| crystal | space group | system | theory | remark | result | experiment |
|---|---|---|---|---|---|---|
| Sn₂PtS₆ | P-3m1, No. 164 | - | PBE+D3(BJ) | - | ΔH_f -0.5 eV per atom | - |
| Si2GeSn | P-4m2 | -0.8% uniaxial strain along [110] | PBE | - | avg. transverse strain ε_T 0.227 % | - |
| Sr₂AlTaO₆ (strontium aluminum tantalate) | P4/mmm, No. 123 | - | SevenNet-0 (machine-learned potential) | - | ΔH_f -3.1 eV per atom | - |
| InAlO3 | R32 | -4.5% biaxial strain in the (0001) plane | HSE06@PBE | - | computed E_gap 4.7 eV | - |
| B5N2As3 | Imm2 | at 16 GPa | PBEsol | - | computed E_gap 0.0 eV | - |
| Ti₃HfCN₃ | Amm2, No. 38 | +2.25% biaxial strain in the (100) plane, other dimensions held | vdW-DF-C09 | - | computed E_gap 0.0 eV | - |
| In₂AlAs₃ | I-4m2, No. 119 | - | PBE+D3(BJ) | - | B_0 59 GPa | - |
| Pt₄GeV | P-6m2, No. 187 | +1.2% biaxial strain in the (0001) plane | LAK | doubtful: the average over energy may be far from the value at the Fermi level itself, and can even change the other way | N(E) within ~0.2 eV of E_F 0.779 states/eV per atom | - |
| Al₅NP₃As | Imm2, No. 44 | - | AM05 | - | m_e* 0.27 m₀ | - |
| ZnNiPCl | I-4m2 | at 1.5 GPa | LDA | - | N(E) within ~0.2 eV of E_F 0.560 states/eV per atom | - |
| In2PSb | P-4m2 | +1.2% shear strain between [100] and [001] | PBE0 | - | computed E_gap 0.9 eV | - |
| ordered Ti₀.₅Zr₀.₅C | P4/mmm, No. 123 | on the lattice of TiTaC2 | revPBE | - | c13 141.8 GPa; c33 661.7 GPa; c44 174.3 GPa; ν (Hill average) 0.235; longitudinal wave velocity of the polycrystalline aggregate 9.678 km s⁻¹; transverse elastic wave velocity in the polycrystal 5.695 km s⁻¹ | - |
| Sc₃Al₂GaN₆ | Pmm2, No. 25 | - | r2SCAN | - | computed E_gap 1.3 eV | - |
| MoNi₂Al | Fm-3m, No. 225 | - | PBEsol | - | ΔH_f -0.2 eV per atom | - |
| ZnTe (zinc telluride) | F-43m, No. 216 | +0.75% biaxial strain in the (001) plane | PBE | - | computed E_gap 1.0 eV | unstrained ZnTe (F-43m): band gap = 2.26 eV |
| Hf₂Zr₂CN₂ | R3m, No. 160 | - | SevenNet-l3i5 (machine-learned potential) | - | atomic volume 14 Å³/atom | - |